Ni3Ga7 (Im-3m): theory against experiment

Lattice constant a: expt.: 8.428 Å (single crystal, single-crystal X-ray diffraction) | calculated: r2SCAN meta-GGA 8.359 Å